DFT results

A two-dimensional crystal of In4TeSeS2 was studied in DFT (LDA) (remark: doubtful), where its electron affinity equals 5.0 eV.
trigonal B2NSb (P3m1, no. 156) (biaxially strained by -1% in the (0001) plane) was studied in DFT-PBE, where its volume equals 12 Å³ per atom.
monoclinic WMoO6 (Pm, no. 6) ([100], [010] shear strain component = +1.5%) was studied in rev-vdW-DF2, where its energy relative to the unstrained cell equals 0.645 meV/atom and its shear stress equals 1.090 GPa.
Within GFN1-xTB (tight binding), W3MoS6Se2 (P3m1) is found to have a volume of 18 Å³ per atom.
orthorhombic Cu2NiSn (Pmmn, no. 59) was studied in TPSS (remark: doubtful: it includes the strain energy of another functional's geometry), where its energy of formation equals -0.1 eV per atom. In experiments on Cu2NiSn (alloy, Fm-3m), the formation enthalpy is -56.39 kJ/mol (298 K, tin solution drop calorimetry).
Within rev-vdW-DF2, tetragonal CdSeMoO6 (P-421m, no. 113) is found to have a volume of 14 Å³ per atom.
Within PET-OMat-S (machine-learned potential), trigonal Ni4Ag5Sn3 (P3m1, no. 156) (at a pressure of 1.5 GPa) is found to have a volume of 16 Å³ per atom.
cubic Sr2HfSnO6 (Fm-3m, no. 225) (at a pressure of 2 GPa) was studied in DFT-PBE, where its volume equals 14 Å³ per atom.
tetragonal RbYCr2O6 (P4/mmm, no. 123) (ferromagnetic order) was studied in DFT-PBE, where its lattice constant a equals 3.896 Å, its lattice constant c equals 7.424 Å, its density equals 5.516 g/cm³ and its mean distance to the nearest neighbour equals 2.055 Å.
Within MACE-MPA-0 (machine-learned potential), PtGe4 (P4/nbm) is found to have an elastic constant C44 of 22.91 GPa.
Within PBE+D3(BJ), trigonal SnNCl (P3m1, no. 156) (uniaxial [1-100] strain of -2%) is found to have a volume of 18 Å³ per atom.
L12 Pt3Pb (at the lattice parameters of Pt3Sn) was studied in DFT-PBEsol, where its elastic constant C44 equals 82.37 GPa, its Poisson's ratio (Hill average) equals 0.381, its longitudinal speed of sound in a polycrystal equals 4.155 km/s, its transverse speed of sound in a polycrystal equals 1.822 km/s and its elastic Debye temperature equals 242.7 K.
Within DFT (r2SCAN), orthorhombic Pd2SnGe (Pmn21, no. 31) is found to have a volume of 18 Å³ per atom.
CuSn5O6 (Cm) was studied in DFT-PBE, where its mean distance from the Cu site to its 4 nearest neighbours equals 1.968 Å.
Within HSE03, hexagonal SnZnO2 (P-6m2, no. 187) (at the lattice parameters of CuZnO2) is found to have a calculated band gap of 0.0 eV.
Within PBE+D3(BJ), orthorhombic MgCd2SnO4 (Amm2, no. 38) (uniaxial [010] strain of +2%) is found to have a volume of 15 Å³ per atom.